Within DFT-PBEsol, MnCoNi₂ (Pmmm) (under uniaxial strain of +1% in the [001] direction, other dimensions fixed) is found to have a density of states N(E) averaged over approximately EF ± 0.4 eV of 1.270 states/eV per atom, a largest on-site spin moment of 2.776 μ_B, an E_strained − E_unstrained of 1.160 meV atom⁻¹ and a tension-positive uniaxial stress of 3.554 GPa.
In4GaP3Sb2 (R3m) (+0.75% biaxial strain in the (0001) plane) was studied in DFT-PBEsol, where its lattice strain perpendicular to the (0001) planes equals -0.436 %.
Within DFT-PBEsol, HfTiO₄ (I4₁/amd) is found to have an a-axis lattice constant of 6.737 Å, a unit-cell edge length c of 6.330 Å, a volumetric mass density of 6.714 g/cm³ and a mean NN distance of 1.845 Å. Experimentally, HfTiO4 (Pbcn) has a density of 7.21 g/cm³.
Within DFT (LDA), a two-dimensional structure of SnBiInTe₄ (remark: doubtful) is found to have an ionization energy of 4.89 eV.
Within DFT-r2SCAN, ZrSi₃O₈ (P-4m2) (constrained to the GeSi₃O₈ lattice) is found to have a mean NN distance of 1.583 Å and an average distance from the Zr site to its 4 nearest neighbors of 1.863 Å.
Within DFT-PBEsol, ThTi2O6 (C2/c) (+0.5% uniaxial strain along [010]) is found to have a calculated direct gap Eg,dir of 3.380 eV.
Within HSE06@PBE, InGaN₂ (P3m1) is found to have a calculated VBM–CBM gap of 1.35 eV. Experimentally, In0.5Ga0.5N (alloy, wurtzite, P63mc) has a band gap of 1.75 eV (film, 295 K, optical absorption).
Within GLLB-SC, Sr₂ZnN₂ (I4/mmm) is found to have a calculated VBM–CBM gap of 2.35 eV.
Within DFT-PBE, In₂Ga₃Sb₅ (R3m) is found to have a volume of 32.6 A^3/atom.
Within DFT-r2SCAN, Hf₂GeTiO₈ (P-42m) (constrained to the Hf₂ZrTiO₈ lattice) is found to have a calculated direct gap Eg,dir of 2.776 eV.
GaAlSb₂ (P3m1) was studied in HSE06@PBE, where its calculated VBM–CBM gap equals 0.93 eV.
Within DFT-PBE, Pd₂Ni₂GeSi₃ (Pm) (-1.5% (001) biaxial strain, out-of-plane dimension fixed) is found to have a calculated VBM–CBM gap of 0.00 eV.
SnGe (R3m) (ε_biax = +0.5% in the (0001) plane) was studied in DFT-PBEsol, where its lattice strain perpendicular to the (0001) planes equals -0.314 %.
Sc₂Nb₂CN₃ (R-3m) (-3% (0001) biaxial strain, out-of-plane dimension fixed) was studied in DFT-PBEsol, where its mean NN distance equals 2.164 Å, its minimum first-shell distance around Nb equals 2.139 Å and its maximum distance from Nb to its first-shell neighbors equals 2.160 Å.
Within DFT-r2SCAN, B2 CsI is found to have a volumetric mass density of 4.393 g/cm³, a mean NN distance of 3.996 Å, an a-axis lattice constant of 4.614 Å and an average distance from the I site to its 8 nearest neighbors of 3.996 Å. Experimentally, CsI (Pm-3m) has a density of 4.51 g/cm³ (cubic, 298 K) and a = 4.56 Å (CsCl type (B2), 298 K).
Within PET-OMat-S (machine-learned potential), TlLuTe₂ (R-3m) (constrained to the TlSbTe₂ lattice) is found to have a modulus of rigidity (Hill average) of 17.88 GPa, a modulus of elasticity (Hill average) of 44.49 GPa, a C11 of 53.28 GPa, a C12 of 14.84 GPa, a C13 of 20.13 GPa and a C33 of 44.09 GPa.
Within DFT-PBEsol, wurtzite BeO (-1.6% uniaxial strain parallel to [0001]) is found to have a calculated direct gap Eg,dir of 7.505 eV. When unstrained BeO (P63mc) is measured, the band gap is 10.6 eV.
wurtzite ZnSe (P6₃mc) was studied in DFT-PBEsol, where its modulus of rigidity (Hill average) equals 28.15 GPa, its modulus of elasticity (Hill average) equals 73.88 GPa, its C11 equals 105.4 GPa, its C12 equals 50.48 GPa and its C13 equals 38.56 GPa. Measurements on ZnSe (F-43m) find a shear modulus of 29.1 GPa and a Young's modulus of 67.2 GPa (polycrystal, 298 K, chemical vapour deposited).
Hf9W4Fe (P63/mmc) was studied in DFT-PBE, where its formation energy equals -0.11 eV/atom.
Fe₃In₂ (R-3m) was studied in DFT-PBE, where its a-axis lattice constant equals 5.311 Å, its unit-cell edge length c equals 19.91 Å, its volumetric mass density equals 8.136 g/cm³ and its mean NN distance equals 2.582 Å.
inverse perovskite Ba₃PbO was studied in DFT-PBEsol, where its longitudinal sound speed in the polycrystalline material equals 3.393 km/s, its vt (polycrystal) equals 2.024 km/s and its θD^el equals 210.1 K.
Within PBE0@PBE, a two-dimensional structure of InGaSe₂ (biaxial in-plane strain ε = +2.25%) (remark: doubtful) is found to have an ionization energy of 6.64 eV.
FeNbTe₄ (Pm) (ε_biax = -3% in the (001) plane) was studied in rev-vdW-DF2 (remark: doubtful), where its E_strained − E_unstrained equals 15.17 meV atom⁻¹.
Within DFT-PBEsol, AuCuAs (P4/nmm) is found to have a formation energy of 0.15 eV/atom.
Within PET-OMat-S (machine-learned potential), Sr₂BN₂Br (R-3m) (-3% (0001) biaxial strain, out-of-plane dimension fixed) is found to have an E_strained − E_unstrained of 14.61 meV atom⁻¹ and an average in-plane stress (tensile positive) of -3.784 GPa.
Within DFT-PBEsol, Cs₂TaNbO₆ (Fm-3m) (remark: without LO-TO splitting) is found to have a highest Γ-point phonon frequency of 764 cm-1.
Within r2SCAN+rVV10, Cu2NiBi (Fm-3m) is found to have a formation energy of 0.37 eV/atom.
Within PBE+D3(BJ), In₂GaAlO₆ (R3) is found to have a calculated VBM–CBM gap of 2.22 eV.
SnPt₂S₆ (P-31m) (ε_biax = +2% in the (0001) plane) was studied in GW (G0W0 from PBE), where its calculated VBM–CBM gap equals 1.24 eV.
Within PBE+D3(BJ), Al₄Se₃S (P3m1) is found to have a frequency of the lowest Γ-point optical mode (negative values denote imaginary frequencies) of 21.93 cm-1.
Within mBJ, Ga₈Te₂Se₃S₃ (Cm) is found to have a hole conductivity effective mass (directional harmonic mean) of 0.518 mₑ.
GaAlNSb (P3m1) was studied in rVV10, where its density of states N(E) averaged over approximately EF ± 0.2 eV equals 0.285 states/eV per atom.